First-principles data

## B5N3Sb2 (Imm2)
PBEsol results
calculated energy gap: 0.00 eV

## TaWTiC₃ (R3)
HSE06 results
formation energy per atom: -0.15 eV/atom

## Cs2NaMoF6 (Fm-3m)
r2SCAN results
net magnetic moment μ: 0.30 μB per atom

## Nb₅In (P4/mmm), biaxial ε∥ = +3.6%, (001) plane
PET-OMat-S (machine-learned potential) results
lowest optical-branch frequency at the BZ center (negative for an imaginary mode): 68.49 cm⁻¹

## AsP₅ (Cm)
rVV10 results
mean atomic volume: 21.4 Å³/atom

## HfCuAl₂ (C2/m)
r2SCAN+SOC results
density of states N(E) averaged over approximately EF ± 0.4 eV: 0.353 states/eV per atom

## NiV2O6 (C2/m)
MACE-MPA-0 (machine-learned potential) results
Voigt–Reuss–Hill shear modulus: 36.60 GPa
isotropic Young's modulus in the Voigt–Reuss–Hill (VRH) scheme: 90.13 GPa
isotropic Poisson ratio (VRH): 0.231
longitudinal wave velocity of the polycrystalline aggregate: 5.466 km s⁻¹
transverse wave speed cT in a polycrystalline solid: 3.232 km s⁻¹
elastic Debye temperature θD: 447.6 K

## PbCdS₂ (P3m1)
r2SCAN+rVV10 results
remark: without LO-TO splitting
ω_max(Γ): 338 cm⁻¹

## La₂PdCuGe₂ (P6̄m2)
LDA results
mean atomic volume: 21.3 Å³/atom

## AgGaP₂Se₆ (C2)
rVV10 results
mean atomic volume: 24.7 Å³/atom
measured: AgGaP2Se6 (P-31c): volume 23.44 Å³/atom (diffraction)

## NiAl₄ (R3̄m)
vdW-DF2 results
remark: doubtful: it relaxed to a cell whose proportions differ from the given one's by over 8%
density of states N(E) averaged over approximately EF ± 0.2 eV: 0.447 states/eV per atom

## CaPbF₆ (R3̄)
LDA results
remark: doubtful: it relaxed to a cell whose proportions differ from the given one's by over 8%
mean atomic volume: 14.6 Å³/atom

## Ca2AgSb (Fm-3m)
PBEsol results
remark: without LO-TO splitting
ω_max(Γ): 175 cm⁻¹

## ScInAl2N4 (R-3m)
SOGGA results
static k value: 28.0

## Ti₃PtZn₂ (P4mm)
PBEsol results
formation energy per atom: -0.43 eV/atom

## In₃Al₄P₃As₄ (R3m)
LDA results
calculated energy gap: 0.86 eV